- BeZnS<sub>2</sub> (space group P-4m2, no. 115): PET-OMat-S (machine-learned potential) (remark: without LO-TO splitting) ω<sub>max</sub>(Γ) 551 cm^-1
- GaBr2I (space group C2/m), at 1 GPa: r2SCAN+D3(BJ) (remark: without LO-TO splitting) ω<sub>max</sub>(Γ) 316 cm^-1
- hexagonal diamond Si (space group P63/mmc), +1% uniaxial strain along [0001], other dimensions held: LDA (remark: without LO-TO splitting) ω<sub>max</sub>(Γ) 505 cm^-1 [measured: unstrained Si (4-layer polytype, P63/mmc): highest zone-centre phonon = 516 cm⁻¹ (powder, Raman at room temperature)]
- Lu3S2 (space group R-3m): PET-OMat-S (machine-learned potential) (remark: without LO-TO splitting) ω<sub>max</sub>(Γ) 286 cm^-1
- MnRhPtAl (space group F-43m, no. 216), fixed MnCoPtAl cell: HSE06 (remark: without LO-TO splitting) ω<sub>max</sub>(Γ) 300 cm^-1
- Mn<sub>10</sub>PbSi (space group C2/m, no. 12): GGA-PBEsol (remark: doubtful; without LO-TO splitting) ω<sub>max</sub>(Γ) 333 cm^-1
- Ca<sub>3</sub>PN<sub>3</sub> (space group P4/mmm, no. 123): HSEsol (remark: without LO-TO splitting) ω<sub>max</sub>(Γ) 1144 cm^-1
- CuPdAs (space group P4/nmm, no. 129): HISS (remark: without LO-TO splitting) ω<sub>max</sub>(Γ) 200 cm^-1
- ScMg<sub>3</sub>AlO<sub>6</sub> (space group R3m, no. 160): r²SCAN (remark: without LO-TO splitting) ω<sub>max</sub>(Γ) 760 cm^-1
- RuCoPbO<sub>6</sub> (space group P312, no. 149), under 6 GPa: MACE-MPA-0 (machine-learned potential) (remark: without LO-TO splitting) ω<sub>max</sub>(Γ) 595 cm^-1
- ordered LaAs<sub>0.5</sub>Sb<sub>0.5</sub> (space group P4/mmm, no. 123): GGA-PBEsol (remark: without LO-TO splitting) ω<sub>max</sub>(Γ) 158 cm^-1
- V<sub>2</sub>W<sub>2</sub>CN<sub>3</sub> (space group Pmm2, no. 25): PET-OMAD-S (machine-learned potential) (remark: without LO-TO splitting) ω<sub>max</sub>(Γ) 647 cm^-1